DFT results

Formula & Space group & experiment & Functional & Remark & Volume [Å^3/atom] \\
\hline
Ag8S3O & F-43m & - & SevenNet-l3i5+D3(BJ) (machine-learned potential) & - & 24 \\
GeSSe & #156 & - & PBE+D3(BJ) & - & 21 \\
Ba4TiSn3O12 & #229 & - & GGA-PBE & - & 14 \\
MnFe3 & #166 & - & GGA-PBEsol & doubtful & 10 \\
Co2NiSi6 & P-3m1 & - & MACE-MPA-0 (machine-learned potential) & - & 13 \\
ordered Sn0.5Ge0.25Si0.25O2 & #10 & - & rigid-ion Morse (force field) & - & 10 \\
ordered InSe0.25S0.75 & #160 & - & PBE+D3(BJ) & - & 27 \\
ordered Hf0.75Zr0.125Ti0.125N & #225 & - & GGA-PBE & - & 11 \\
NiAs-type TiAs & - & - & GGA-PBEsol & - & 17 \\
rhombohedral Sb & #166 & volume = 30.14 Å³/atom (diffraction) & AM05 & - & 31 \\
Mg2Zn2SnSiO8 & Imm2 & - & GGA-PBE & - & 11 \\
TiRuO4 & Cmmm & - & GGA-PBEsol & - & 10 \\